First-principles data

[DFT (r2SCAN)] WRu2 (I41/amd), (116) surface: adsorption energy of CO by r2SCAN = -2.038 eV
[DFT (r2SCAN)] orthorhombic AlLi2Mg6(133) (#69): surface energy = 0.64 J/m²
[DFT-PBEsol] orthorhombic Ca2In (#62): net moment = 0.00 μB per atom
[the study of adsorption in HSE06 (starting from r2SCAN's structures)] orthorhombic AgCu2PS4(010) (#31) (remark: at this coverage): adsorption energy of H by HSE06 = 1.10 eV
[DFT (r2SCAN)] orthorhombic Pd2Te (#62), interstitial Ne (Ne_{i}): volume that one added Ne atom takes up = 16.3 Å³, change of the cell's net moment with one Ne atom added = 0.00 μB
[DFT (r2SCAN)] LiBi3Si2O9 (P21/c), neutral Si vacancy, Si-rich: defect formation energy = 10.04 eV
[r2SCAN+rVV10] monoclinic HgIn4SeTe2 (#8): volume = 33.6 Å³ per atom
[DFT (r2SCAN)] orthorhombic Pt15Se16Tc (#69): largest atomic moment = 2.25 μB, magnetisation = 0.00 T, lead of parallel spins over the best other order = -4 meV per magnetic atom
[HSE06, as a correction to r2SCAN+rVV10] tetragonal AgAs2In3Te2(001) (#115): ionisation energy by HSE06 at the most stable face = 5.06 eV, electron affinity by HSE06 = 4.50 eV
[DFT (r2SCAN)] TiSi (P63/mmc): energy of formation = -0.44 eV per atom [experiment: TiSi (orthorhombic, Pnma): formation enthalpy -39.2 kcal/mol]
[r2SCAN+rVV10] monoclinic AsBeGeP (#9): calculated band gap = 0.92 eV
[DFT (r2SCAN)] orthorhombic AlSi2Zr2(010) (#71): work function = 4.34 eV
[DFT (r2SCAN)] AgSn12Si16P3 (P1): calculated band gap = 0.00 eV
[DFT-PBEsol] Y2GaSn (P21/m), (111) surface: work function = 3.83 eV
[hybrid DFT (HSE06)] orthorhombic GaLaO5Sr2 (#46): calculated least direct gap = 5.22 eV, calculated band gap with spin-orbit coupling = 5.21 eV, density = 5.80 g/cm³, energy above competing phases = 20 meV/atom
[DFT (r2SCAN)] tetragonal DyFeSi (#129): density = 7.58 g/cm³, energy above competing phases = 49 meV/atom, states at Fermi level = 0.81 per eV per atom
[DFT (r2SCAN)] rhombohedral BiCu4P10 (#160): bulk modulus = 87 GPa
[r2SCAN0] cubic F48MnSn8Sr7 (#225) (remark: the magnetic order is undecided): largest atomic moment = 4.40 μB, magnetisation = 0.05 T
[hybrid DFT (HSE06)] monoclinic sodium silicide (NaSi) (#15): calculated least direct gap = 1.77 eV
[DFT (r2SCAN)] hexagonal AlC2SnV4 (#187): density = 6.16 g/cm³, energy above competing phases = 54 meV/atom, cohesive energy = 5.53 eV/atom, states at Fermi level = 0.52 per eV per atom
[r2SCAN+rVV10] I-copper tungsten sulfide: density = 4.96 g/cm³, energy above competing phases = 39 meV/atom, cohesive energy = 4.66 eV/atom
[r2SCAN+D4] orthorhombic zirconium pentatelluride (ZrTe5) (#63): volume = 34.4 Å³ per atom
[DFT (r2SCAN)] orthorhombic In3Pd12Ta(110) (#65): surface energy = 1.56 J/m²
[r2SCAN, against HSE06's band edges] tetragonal GaN4PZn2 (#82), Si at the N position (SiN): peak of the defect's emission = 1.99 eV, defect's classical barrier to capture = 2.09 eV
[hybrid DFT (HSE06)] orthorhombic CuHfKS3 (#63): calculated least direct gap = 1.72 eV, calculated band gap with spin-orbit coupling = 1.69 eV, density = 4.83 g/cm³, energy above competing phases = -51 meV/atom [experiment: band gap 1.7 eV (powder, diffuse reflectance), optical gap 1.7 eV (roughly, at an unstated temperature, by diffuse reflectance, on a powder)]
[DFT (r2SCAN)] monoclinic Hf5N6Y (#12): density = 12.30 g/cm³, energy above competing phases = 43 meV/atom, cohesive energy = 7.28 eV/atom, states at Fermi level = 0.28 per eV per atom
[r2SCAN+U] monoclinic BaCu8O24Sr15 (#5): shear modulus = 59 GPa, Young's modulus = 150 GPa
[DFT (r2SCAN)] Ru2VIn (Fm-3m), (211) surface: surface energy = 2.30 J/m²
[r2SCAN+U] monoclinic Cu3Li4Mn3O16Sn2 (#8): volume = 10.0 Å³ per atom
[DFT-PBEsol] rhombohedral MoW7(12-32) (#166): work function = 4.35 eV
[r2SCAN+rVV10] chalcopyrite lithium indium diselenide: binding energy of a hydrogen-like donor = 54.4 meV, orbital radius of a hydrogen-like donor = 16.2 Å, static permittivity that screens a point charge = 8.2
[DFT (r2SCAN)] tetragonal Fe2Ge2La (#139): density = 7.18 g/cm³, energy above competing phases = 41 meV/atom, cohesive energy = 4.64 eV/atom, states at Fermi level = 0.55 per eV per atom